DFT results

Crystal & Symmetry & Case & Theory & Remark & Calculated band gap [eV] & expt. \\
\hline
MgGeN2 & P21/c & -1% biaxial strain in the (010) plane & DFT (PBE) & - & 2.19 & MgGeN2 (Pna21): band gap 4.28 eV (film, optical transmittance) \\
Mo2SSe3 & P-6m2 & - & DFT (PBE) & - & 0.45 & - \\
Sn$_4$S$_5$Se$_3$ & No. 8 & - & HSE06@PBE & - & 1.23 & SnS1.25Se0.75 (alloy, P-3m1): optical gap 1.71 eV (300 K, piezoreflectance) \\
Ga$_2$ScYN$_4$ & No. 8 & - & r2SCAN meta-GGA & - & 1.79 & - \\
NiAgCo$_6$ & No. 187 & - & DFT (PBEsol) & - & 0.00 & - \\
Mo$_3$WN$_4$ & No. 164 & +2% (0001) biaxial strain & DFT (PBEsol) & - & 0.00 & - \\
Al3As2Sb & Imm2 & +1% uniaxial strain along [010] & HSE06@PBE & - & 1.60 & - \\
RuCoGeSi & No. 4 & keeping the CoNiGeSi lattice & DFT (PBE) & - & 0.00 & - \\
cadmoselite (cadmium selenide) & - & - & HSE03 & - & 1.32 & band gap 1.73 eV (bulk) \\
MoW$_3$S$_8$ & No. 25 & - & HSE06 hybrid DFT & - & 1.36 & Mo0.25W0.75S2 (alloy, P63/mmc): band gap 2.27 eV (1 layer, 300 K, scanning tunnelling spectroscopy) \\
LiC & No. 71 & -1% (001) biaxial strain & DFT (PBE) & - & 3.23 & - \\
lead(II) sulfide & - & nanosheet & GLLB-SC & - & 2.88 & - \\
hexagonal La2O3 & P-3m1 & -1% biaxial strain in the (0001) plane & DFT (PBE) & - & 3.91 & unstrained La2O3 (P-3m1): band gap 6.0 eV \\
ZrHf$_2$C$_3$ & No. 12 & - & DFT (PBE) & - & 0.00 & - \\
STO & No. 99 & - & GW (G0W0 from PBEsol) & - & 3.46 & SrTiO3 (Pm-3m): band gap 3.2 eV (298 K) \\
GeSSe & - & nanosheet, -1% equibiaxial in-plane strain & PBE+D3(BJ) & - & 0.00 & - \\
PZO & No. 221 & 20 GPa & HSEsol & - & 3.38 & - \\
TiHf$_3$CN$_3$ & No. 99 & +2% (110) biaxial strain & rev-vdW-DF2 & - & 0.00 & - \\
AlGa$_3$N$_4$ & No. 215 & +1% (110) biaxial strain & DFT-LDA & - & 2.36 & AlGa3N4 (alloy, P63mc): band gap 3.95 eV (film, 106 nm, 300 K, spectroscopic ellipsometry) \\
Mg$_2$SSe & No. 115 & - & DFT (PBE) & - & 2.75 & - \\
cesium silver antimony chloride & No. 123 & ordering with P4/mmm symmetry, 33% of pairs unlike & HSE06 hybrid DFT & doubtful: the run may have ended in a false, metastable or unconverged electronic or spin state & 0.22 & - \\
CdBe$_3$O$_4$ & No. 6 & +1.5% (001) biaxial strain & DFT (PBEsol) & - & 1.79 & - \\
BO2N & - & sheet, -0.5% uniaxial strain in its plane, at right angles to a shortest lattice vector & DFT-LDA & - & 0.24 & - \\
GaIn$_3$P$_4$ & No. 215 & keeping the In$_3$GaAs$_4$ lattice & DFT (PBEsol) & doubtful: the gap is so narrow that the bands may be crossed or inverted & 0.12 & In0.75Ga0.25P (P63mc): band gap 1.6 eV (nanostructure, 10 K, photoluminescence assigned to band-to-band emission) \\